1. ZrCd3 (I4/mmm): PET-OMAD-S (machine-learned potential) bulk modulus 82 GPa
2. LaLuAl2O6 (I-42m), P = 6 GPa: DFT (PBE) volume 10.2 Å³ per atom
3. K6ZnS4 (P63mc), -1.5% uniaxial strain along [11-20]: DFT-LDA computed band gap 1.90 eV
4. LaTi2BiO6 (R32): WC volume 12.0 Å³ per atom
5. TiCoNi2Ge4 (Pm): revPBE density of states within about 0.2 eV of the Fermi level 0.649 states/eV per atom
6. LiNiSn2 (P-3m1): DFT (PBE) density 6.218 g/cm³, mean distance to the nearest neighbour 2.644 Å, lattice constant a 4.142 Å, lattice constant c 5.446 Å, mean distance from the Ni site to its 8 nearest neighbours 2.644 Å
7. Ga4PAs2Sb (Cm): rSCAN hole mass (harmonic mean over directions) 0.120 m_e
8. Cd2SSe (Cm), under biaxial strain of +0.5% in the (100) plane: MACE-MPA-0+D3(BJ) (machine-learned potential) volume 27.1 Å³ per atom
9. Ru3Cu2NiAl6 (Cmmm), -3.6% strain along [010], no Poisson relaxation: DFT (r2SCAN) mean distance to the nearest neighbour 2.485 Å, shortest distance from Ru to its first shell of neighbours 2.466 Å, longest distance from Ru to its first shell of neighbours 2.978 Å
10. h-BN (P63/mmc), -2% biaxial strain in the (0001) plane: GLLB-SC (remark: doubtful) hole mass (harmonic mean over directions) 1.487 m_e
11. YAl2GaN4 (Cmmm), +4.5% biaxial strain in the (010) plane: DFT (PBE) (remark: doubtful) hole mass (harmonic mean over directions) 0.714 m_e
12. Ge2Si (I-4m2): GFN1-xTB (tight binding) hole mass (harmonic mean over directions) 0.121 m_e
13. AlP (P63mc), lattice parameters set to AlAs values: MACE-MPA-0 (machine-learned potential) lowest optical phonon at the zone centre (negative if imaginary) 123.0 cm⁻¹
14. Hf5CuSn3 (P63/mcm), -1.2% uniaxial strain parallel to [0001]: DFT (PBEsol) lattice constant a 8.497 Å, lattice constant c 5.676 Å, density 12.28 g/cm³, mean distance to the nearest neighbour 2.776 Å, shortest distance from Hf to its first shell of neighbours 2.646 Å, longest distance from Hf to its first shell of neighbours 3.027 Å [experimental value: unstrained Hf5CuSn3 (P63/mcm): a = 8.51 Å (X-ray powder diffraction)]
15. Zr3Ge3N8 (R3): HSE06@PBE computed smallest direct gap 2.370 eV
16. CoGe (Pm-3m): SevenNet-l3i5 (machine-learned potential) energy of formation -0.10 eV per atom
17. VPtSe4 (C2/m): PET-OMat-S (machine-learned potential) (remark: doubtful: it includes the strain energy of another functional's geometry) energy of formation -0.43 eV per atom
18. Hf3ZrO8 (I-42m), +1% uniaxial strain along [001]: DFT (PBEsol) computed smallest direct gap 4.387 eV
19. Sc3InN4 (R-3m), -1.5% uniaxial strain parallel to [1-100]: WC energy relative to the unstrained cell 3.023 meV/atom, uniaxial stress, positive in tension -5.567 GPa
20. Ca2STe (P-6m2): optB88-vdW lowest optical phonon at the zone centre (negative if imaginary) 65.04 cm⁻¹
21. Li2HCl (P4/mbm): PET-OMAD-S (machine-learned potential) (remark: without LO-TO splitting) top optical phonon 890 cm⁻¹
22. Li2Ta4O11 (R-3c): HSE06@PBE computed smallest direct gap 5.470 eV
23. Sc2GaAlO6 (P-6m2), P = 4 GPa: DFT (PBE) hole mass (harmonic mean over directions) 1.112 m_e
24. SbSI (Pnma): PBE+D3(BJ) volume 28.8 Å³ per atom [experimental value: volume 29.73 Å³/atom (diffraction)]